Simulation summary

Crystal; Symmetry; System; Functional; Remark; Result; experimental value
Ga1 N1; -; ε_biax = -3% in the (11-20) plane; Stillinger-Weber (force field); without LO-TO splitting; highest zone-center phonon 895 cm⁻¹; unstrained Ga1 N1 (P63mc): highest zone-centre phonon = 692 cm⁻¹ (300 K, inelastic x-ray scattering)
Cl6 Li1 Lu1 Rb2; R-3m; -; DFT-LDA; -; formation energy -2.29 eV per atom; -
Co1 Fe3 Ni4 Pt4; Pmm2; -; DFT (PBE); -; magnetic moment 1.25 μB per atom; -
SrTiO3; P4mm; at 20 GPa; DFT (PBE); -; "mean electronic relative permittivity 6.051; long-wavelength refractive index (mean over directions) 2.460; birefringence (extraordinary less ordinary index) 0.000"; "SrTiO3 (Pm-3m) at ambient pressure: electronic permittivity = 6.1 (from refractive index squared), refractive index = 2.49 (average index); SrTiO3 (phase not stated) at ambient pressure: size of the birefringence = 0.001 (single crystal, 99% 18O-substituted, ferroelectric, approximate low-temperature maximum, zero field, rotating analyzer)"
Ni6In2BiSb; Pmm2; +1% biaxial strain in the (100) plane, other dimensions held; PET-OMat-S (machine-learned potential); -; "energy relative to the unstrained cell 2.450 meV/atom; mean in-plane stress, positive in tension 2.364 GPa"; -
Al2 In1 N4 Y1; Cm; -; WC; doubtful; hole mass (harmonic mean over directions) 0.673 m_e; -
Mo1 P2 V1; Imm2; -; MACE-MPA-0 (machine-learned potential); -; lowest optical phonon at the zone centre (negative if imaginary) 167.4 cm⁻¹; -
KHF2; I4/mcm; -1.2% biaxial strain in the (110) plane; DFT-LDA; -; "energy relative to the unstrained cell 1.320 meV/atom; mean in-plane stress, positive in tension -0.971 GPa"; -
Mn3 O8 Sn1; P63mc; -; r2SCAN meta-GGA; -; magnetic moment 0.75 μB per atom; -
Ag1 Co1 F6 K2; Fm-3m; ε_biax = +0.5% in the (001) plane; DFT (PBE); doubtful: the cell may not be fully relaxed; magnetic moment 0.30 μB per atom; -
Mg14AlGa; Amm2; +1.5% shear strain between [100] and [001]; DFT (PBEsol); -; "mean distance to the nearest neighbour 3.053 Å; shortest distance from Ga to its first shell of neighbours 3.012 Å; longest distance from Ga to its first shell of neighbours 3.175 Å"; -
beta-NiZn; Pm-3m; -3.6% uniaxial deformation along [001]; MACE-MPA-0 (machine-learned potential); -; volume 12.0 Å³ per atom; unstrained NiZn (Pm-3m): volume = 12.30 Å³/atom (diffraction)
Sr2HfTaO6; I4/m; -; DFT (PBEsol); -; lowest optical phonon at the zone centre (negative if imaginary) -43.58 cm⁻¹; -
S3 Se1 V2; -; freestanding sheet, under an in-plane biaxial strain of +1%; r2SCAN meta-GGA; doubtful; ionization energy 5.97 eV; -
Sc2TiSiO7; Cm; -; RPBE; doubtful: it includes the strain energy of another functional's geometry; formation energy -3.03 eV per atom; -
Bi2 Cl2 O1 Se1; P-4m2; -; r2SCAN+D3(BJ); -; hole mass (harmonic mean over directions) 0.659 m_e; -
Ag1 Ga1 Se1 Te1; Fmmm; -; DFT (PBE); doubtful: it includes the strain energy of another functional's geometry; formation energy -0.17 eV per atom; -
Al1 Ga2 P3; P3m1; -1.2% uniaxial deformation along [1-100]; PET-OMat-S (machine-learned potential); -; "energy relative to the unstrained cell 1.217 meV/atom; uniaxial stress, positive in tension -1.537 GPa"; -
Al2 Ni1; P-3m1; -; AM05; -; density of states within about 0.2 eV of the Fermi level 0.422 states/eV per atom; -
In4 S2 Se1 Te1; -; freestanding sheet, -2% in-plane uniaxial strain perpendicular to the shortest lattice vector; DFT (PBE); doubtful; electron affinity 4.51 eV; -
Mo1 N2 Nb1; P-3m1; ε_biax = +1% in the (10-10) plane; DFT (PBEsol); -; "density of states within about 0.2 eV of the Fermi level 0.388 states/eV per atom; mean Fermi velocity 6.055 10⁵ m/s; energy relative to the unstrained cell 4.313 meV/atom; mean in-plane stress, positive in tension 7.256 GPa"; -
O8 Si1 Ti1 Zr2; I-4; -; DFT (PBEsol); -; volume 10.2 Å³ per atom; -
In2 Te3; Cc; -; AM05; -; volume 36.6 Å³ per atom; In2 Te3 (F-43m): volume = 35.18 Å³/atom (diffraction)
Ga1 O4 Y1 Zn1; R3m; ε_biax = +1.6% in the (10-10) plane; GW (G₀W₀@PBEsol); -; computed smallest direct gap 4.157 eV; -
Bi1 Sb1 Sn1 Te4; -; freestanding sheet; BLYP; doubtful; ionization energy 4.94 eV; -
Br1 Cl1 Ge4 P2; -; freestanding sheet; DFT-LDA; doubtful; electron affinity 4.46 eV; -
Sc5AlN6; R3; -; MACE-MPA-0 (machine-learned potential); "doubtful; without LO-TO splitting"; highest zone-center phonon 559 cm⁻¹; -
CoSi; Pmmn; -; DFT (PBE); -; magnetic moment 0.16 μB per atom; -
Br2 Mo1 N2 W1; P-6m2; at 20 GPa; PBE+D3(BJ); -; change in volume -12.32 %; -
Bi1 Li2 S4 Sb1; Pmma; at 0.5 GPa; PET-OMat-S (machine-learned potential); -; volume 21.5 Å³ per atom; -
Bi2 Sb2 Se1 Te5; Pm; -; DFT (PBE); -; volume 34.7 Å³ per atom; -
Ag2 Ge1 Mn1 Te4; I-42m; -; DFT-LDA; "not the ground state; doubtful: it includes the strain energy of another functional's geometry"; formation energy 0.27 eV per atom; -